First-principles data

Rb2SiF6 (space group Fm-3m) by optB86b-vdW (remark: doubtful: it includes the strain energy of another functional's geometry) → ΔEf -3.29 eV/atom; vs measured: formation enthalpy = -2912 kJ/mol (298.15 K, National Bureau of Standards evaluated thermochemical data)
hexagonal La2O3 (space group P-3m1), ε_[11-20] = +0.5%, uniaxial by PBEsol → avg. transverse strain εT -0.211 %